Pb2SnTiS6 [Fm-3m] by DFT-LDA => volume per atom 22.3 Å³ per atom
tetragonal Sr<sub>2</sub>ZrTiO<sub>6</sub> [P4/mmm], pressure: 5 GPa by DFT-LDA => volume per atom 12.3 Å³ per atom
YScO3 [P3m1] by r²SCAN => volume per atom 12.3 Å³ per atom
trigonal ordered Hg<sub>0.5</sub>Zn<sub>0.5</sub>S [P3m1], -1.6% (0001) biaxial strain by Stillinger-Weber (force field) => volume per atom 22.0 Å³ per atom
GeAs2S2Te2 [R3m] by rev-vdW-DF2 => volume per atom 23.8 Å³ per atom
orthorhombic TiNbSi<sub>4</sub> [F222], -0.75% (001) biaxial strain by GGA-PBEsol => volume per atom 13.9 Å³ per atom
orthorhombic CsCoGaF<sub>6</sub> [Imma] by PBE+U => volume per atom 16.1 Å³ per atom
tetragonal ScZnInC<sub>2</sub> [P-4m2] by GGA-PBEsol => volume per atom 15.2 Å³ per atom
15R-ZnS by Stillinger-Weber (force field) => volume per atom 19.8 Å³ per atom [experiment: volume = 19.85 Å³/atom (15-layer polytype, diffraction)]
InAlAsSb [R3m], -1.5% uniaxial strain along [0001] by GGA-PBE => volume per atom 29.6 Å³ per atom
tetragonal TaVSe<sub>5</sub> [I4mm], pressure: 1.5 GPa by MACE-MPA-0 (machine-learned potential) => volume per atom 36.0 Å³ per atom
orthorhombic TiMoAl<sub>4</sub> [Amm2] by PET-MAD-S 1.6 (machine-learned potential) => volume per atom 15.3 Å³ per atom